Simulation summary

crystal; space group; case; functional; static dielectric constant; observed
orthorhombic TlCl; Cmcm; -0.5% (100) biaxial strain; DFT (PBEsol); 22.3; unstrained TlCl (Pm-3m): static permittivity 31.9 (dielectric measurement at 2 MHz)
Ca3PCl3; Pm-3m; -; DFT (PBE); 10.7; -
orthorhombic tridymite (SiO2); C222_1; +0.75% (001) biaxial strain; DFT (PBEsol); 3.9; unstrained SiO2 (phase not stated): static permittivity 3.9
trigonal Ba2SrO3; P-3m1; 2 GPa; DFT (PBE); 35.9; -